DFT results

Within r2SCAN, corrected for spin-orbit coupling, KY(TeO3)2 (Pnma) is found to have a formation energy per atom of -2.03 eV/atom.
Within rVV10, rocksalt KCl (Fm-3m) is found to have a bulk modulus of 21 GPa. Measurements on it find a bulk modulus of 18.2 GPa.
monoclinic BaTi5O11 (P21/c) was studied in DFT-PBE, where its formation energy per atom equals -3.08 eV/atom.
Within DFT-PBE, cubic Ni2TiAl (Fm-3m) is found to have a volume per atom of 12.8 Å³/atom.
cubic Yb (Fm-3m) was studied in DFT-r2SCAN, where its cohesive energy equals 2.02 eV/atom. Experimentally, Yb (fcc, Fm-3m) has a cohesive energy of 38.2 kcal/mol (heat of sublimation).
Fe3Al2Si3O12 (Ia-3d) was studied in vdW-DF3-opt2, where its length of lattice vector a equals 11.536 Å. Measurements on Fe3Al2Si3O12 (Ia-3d) find a = 11.528 Å (almandine, synthetic end member).
hexagonal LuCo3B2 (P6/mmm) was studied in LAK, where its spin moment at the Co site equals 0.93 Bohr magnetons.
Within DFT-r2SCAN, tetragonal Ti2Ag (I4/mmm) is found to have a length of lattice vector a of 2.940 Å and a unit-cell edge length c of 11.929 Å. Measurements on it find a = 2.95 Å (MoSi2 type (C11b)).
Within HSE06+D3, sphene (CaTiSiO5) (C2/c) is found to have a calculated band-gap energy of 4.82 eV.
cubic Eu (Im-3m) was studied in DFT (LDA) (remark: in its own antiferromagnetic order), where its magnetization M equals 0.00 Bohr magnetons per atom.
spinel CdCr2O4 (Fd-3m) was studied in vdW-DF3-opt2 (remark: without LO-TO splitting), where its maximum zone-center phonon frequency (no LO-TO splitting) equals 660 cm⁻¹. As measured, it has a highest zone-centre phonon of 647 cm⁻¹ (cubic spinel, single crystal, 290 K, Raman scattering).
wolframite-type MgWO4 (P2/c) was studied in B3LYP, where its bulk modulus equals 139 GPa. Measurements on it find a bulk modulus of 144 GPa (single crystal, high-pressure single-crystal diffraction of Macavei and Schulz).
B1 BaS was studied in PBE0, where its length of lattice vector a equals 6.408 Å. In experiments on it, a = 6.387 Å (rocksalt, literature experiment).
Within r2SCAN+U+rVV10, blue vitriol (CuSO4·5H2O) is found to have a formation energy per atom of -1.17 eV/atom. Measurements on it find a formation enthalpy of -2279.7 kJ/mol for CuSO4(H2O)5 (chalcanthite, 298 K).
triclinic LiSrAl3N4 (P-1) was studied in HSEsol, where its formation energy per atom equals -1.33 eV/atom.
rocksalt RbCl was studied in BLYP, where its bulk modulus equals 13 GPa. Experimentally, RbCl (Fm-3m) has a bulk modulus of 15.6 GPa (NaCl structure, 298 K, adiabatic).
delta-Y2S3 was studied in r2SCAN+rVV10, where its length of lattice vector a equals 10.172 Å, its b-axis length equals 4.014 Å, its unit-cell edge length c equals 17.570 Å and its lattice angle β equals 98.66 degrees.
Within RPBE, monoclinic Ca4GdO(BO3)3 (Cm) is found to have a volume per atom of 13.3 Å³/atom. Experiment gives Ca4GdO(BO3)3 (Cm) a volume of 12.49 Å³/atom (diffraction).
Within optB86b-vdW, hexagonal Hg3AsS4Cl (P63mc) is found to have a volume per atom of 24.3 Å³/atom.
trigonal Pt2Al3 (P-3m1) was studied in vdW-DF3-opt2, where its formation energy per atom equals -1.00 eV/atom. In experiments on Pt2Al3 (P-3m1), the formation enthalpy is -475 kJ/mol (quoted from the de Boer and Pretorius compilations).
cubic Laves phase LaAl2 (Fd-3m) was studied in vdW-DF3-opt2, where its bulk modulus equals 70 GPa. In experiments on it, the bulk modulus is 69 GPa.
cubic NaClO3 was studied in DFT-r2SCAN, where its formation energy per atom equals -0.73 eV/atom. Experiment gives it a formation enthalpy of -365 kJ/mol, or -0.757 eV/atom (298 K).
Within CAM-B3LYP, monoclinic KSb (P21/c) (geometry optimized at the r²SCAN+rVV10 level) is found to have a calculated band-gap energy of 3.64 eV. In the lab, it shows a band gap of 0.9 eV.
Within PET-MAD (a learned potential that was trained on r2SCAN), at its own relaxed structure and not DFT's, B1 CdO is found to have a formation energy per atom of -1.27 eV/atom. When it is measured, the formation enthalpy is -61.7 kcal/mol, or -1.34 eV/atom (monteponite, 298 K).